Simulation summary

We ran MACE-MPA-0 (machine-learned potential) on cubic In2CuSn (space group Fm-3m, #225) (remark: without LO-TO splitting) and found that its ω_max(Γ) is 93 1/cm.
When a two-dimensional crystal of WReSSe3 (+1.5% biaxial strain in its plane) is calculated with WC (remark: doubtful), the vacuum work function is 4.38 eV.
We ran DFT (PBEsol) on orthorhombic AlSi2S6 (space group C222, #21) and found that its electronic DOS in a window of about ±0.2 eV centered on the Fermi energy is 0.672 states/eV per atom.
We ran PBE+D3(BJ) on trigonal MoReS3Se (space group P3m1, #156) (-1.5% biaxial strain in the (0001) plane) and found that its length of lattice vector a is 3.088 angstrom, its lattice parameter c is 12.50 angstrom, its theoretical density is 7.355 g/cm³, its nearest-neighbor distance averaged over all atoms is 2.414 angstrom, its d_min(S–first shell) is 2.361 angstrom and its distance from S to its farthest first-shell neighbor is 2.389 angstrom.
We ran DFT (r2SCAN) on cubic Ba2OsAlS6 (space group Fm-3m, #225) and found that its Poisson's ratio (Voigt–Reuss–Hill average) is 0.312, its polycrystalline longitudinal sound velocity is 4.992 km s⁻¹, its v_t (polycrystal) is 2.611 km s⁻¹ and its Debye temperature from elastic constants is 312.4 K.
We ran MACE-MPA-0 (machine-learned potential) on orthorhombic CdZnSn4O10 (space group Amm2, #38) (-2% biaxial strain in the (010) plane) and found that its atomic volume is 13.8 Å3/atom.
We ran rVV10 on α-SnO (+2% biaxial strain in the (001) plane) and found that its ε_zz (z normal to the (001) plane) is -1.920 %.
We ran DFT (PBEsol) on PtFe (space group R-3m) (remark: not the ground state) and found that its atomic volume is 13.4 Å3/atom. In the lab, PtFe (P4/mmm) shows a volume of 13.70 Å³/atom (diffraction).
We ran DFT (r2SCAN) on trigonal Ti3Nb3Al2C4 (space group P-3m1, #164) and found that its length of lattice vector a is 3.097 angstrom, its lattice parameter c is 18.91 angstrom, its theoretical density is 5.543 g/cm³, its nearest-neighbor distance averaged over all atoms is 2.268 angstrom, its d_min(Al–first shell) is 2.884 angstrom and its distance from Al to its farthest first-shell neighbor is 3.097 angstrom.
When tetragonal La2PN (space group P4/mmm, #123) is calculated with hybrid DFT (HSE06), the computed energy band gap is 0.19 eV.
We ran rSCAN on PbCdS2 (space group Pmn21) and found that its computed direct band gap is 1.912 eV.
We ran DFT (PBE) on rhombohedral ordered Hf0.6Zr0.4O2 (space group R-3m, #166) (at 8 GPa) and found that its computed direct band gap is 3.781 eV.
When halite (NaCl) is calculated with DFT (PBEsol), the average high-frequency dielectric constant is 2.568, the long-wavelength refractive index n_∞ averaged over polarisation directions is 1.603 and the birefringence (n_e − n_o) is 0.000. Experimentally, it has an electronic permittivity of 2.34 and a refractive index of 1.544 (halite, cubic, at 589 nm).
We ran HSE06@PBE on a sheet of ZrSSe and found that its conduction band minimum below the vacuum level is 4.76 eV.
We ran DFT (PBEsol) on cubic SiAs2 and found that its computed energy band gap is 0.00 eV.
When trigonal GaScBN3 (space group P3m1, #156) is calculated with PET-OMAD-S (machine-learned potential), the atomic volume is 10.5 Å3/atom.
When a two-dimensional crystal of WTiTe4 is calculated with DFT (PBE), the computed energy band gap is 0.00 eV.
When tetragonal ordered Sn0.75Si0.25 (space group P-4m2, #115) (+1.6% uniaxial strain along [110], other dimensions held) is calculated with PET-OMAD-S (machine-learned potential), the elastic strain energy is 1.605 meV per atom and the σ (uniaxial, tension positive) is 1.040 GPa.
When tetragonal Zr3Si5C8 (space group P-4, #81) (+1% biaxial strain in the (100) plane) is calculated with DFT (LDA) (remark: doubtful: the gap is so narrow that the bands may be inverted), the hole effective mass (harmonic mean over directions) is 0.691 m0.
When orthorhombic PdAg5Sn2 (space group Pmm2, #25) (+1% biaxial strain in the (100) plane) is calculated with DFT (PBE), the atomic volume is 19.0 Å3/atom.
We ran SevenNet-l3i5 (machine-learned potential) on orthorhombic Mg2CuO3 (space group Immm, #71) and found that its formation energy from the elements is -1.91 eV/atom.
We ran PBE0+D4 on LiCuIn2Se4 (space group I-4) and found that its computed direct band gap is 2.014 eV. Measurements on LiCuIn2Se4 (alloy, I-42d) find a band gap of 1.5 eV.
When moissanite-6H (SiC) (+3.6% shear strain between [11-20] and [0001]) is calculated with DFT (PBE), the computed direct band gap is 3.073 eV. In experiments on unstrained SiC (3C, F-43m), the smallest direct gap is 6.0 eV (298 K).
We ran DFT (PBE) on AgCuSn (space group P3m1) and found that its formation energy from the elements is 0.17 eV/atom.